* Ca5Ga2As6 (Pbam, orthorhombic), at a pressure of 2 GPa: r²SCAN lattice constant a 11.26 Å, lattice constant b 13.01 Å, lattice constant c 4.112 Å, density 4.353 g/cm³, mean distance to the nearest neighbour 2.664 Å, shortest distance from Ga to its first shell of neighbours 2.459 Å [experiment: Ca5Ga2As6 (Pbam): a = 11.357, b = 13.224, c = 4.138 Å (diffraction, on the paper's own axes); Ca5Ga2As6 (orthorhombic, Pbam) at ambient pressure: density 4.11 g/cm³ (directly measured)]
* Al5Co2MnPtCu (Pm, monoclinic): PET-OMat-S (machine-learned potential) energy of formation -0.52 eV per atom
* Zn4S3O (P3m1), -2% biaxial strain in the (0001) plane: GGA-PBE calculated band gap 0.63 eV
* SnMoS2Se2 (P-6m2, hexagonal): rev-vdW-DF2 lowest optical phonon at the zone centre (negative if imaginary) -26.42 cm⁻¹
* Zn2SnGeO6 (R3, rhombohedral), at a pressure of 12 GPa: rigid-ion Morse (force field) volume 9.8 Å³ per atom
* La2RuScO6 (P4/mmm, tetragonal): GGA-PBEsol density of states within about 0.2 eV of the Fermi level 0.371 states/eV per atom, spin polarisation near the Fermi level -11.54 %
* CaI2 (calcium diiodide) (Pnnm, orthorhombic), +0.8% axial strain in the [010] direction: r²SCAN calculated band gap 3.96 eV [experiment: unstrained CaI2 (P-3m1): band gap 6.0 eV]
* InAl2AsSb2 (P3m1, trigonal): revPBE calculated band gap 0.00 eV
* RhTe2 (rhodium ditelluride) (Pnnm, orthorhombic): GGA-PBEsol lowest optical phonon at the zone centre (negative if imaginary) 79.39 cm⁻¹
* Li6TeO6 (R-3), +3.6% biaxial strain in the (0001) plane, other dimensions held: HSE06@PBE calculated smallest direct gap 4.752 eV
* La2GaAl2As (Imm2, orthorhombic), +1.6% isotropic strain within the (001) plane: GGA-PBEsol lattice constant a 4.397 Å, lattice constant b 4.411 Å, lattice constant c 14.56 Å, density 5.604 g/cm³, mean distance to the nearest neighbour 2.720 Å, shortest distance from As to its first shell of neighbours 2.471 Å
* SnTiS2Se2, two-dimensional crystal: r²SCAN mean distance to the nearest neighbour 2.519 Å, height between the outermost atoms 2.965 Å, lattice constant a 3.614 Å, lattice constant b 6.429 Å, mean distance from the Ti site to its 6 nearest neighbours 2.531 Å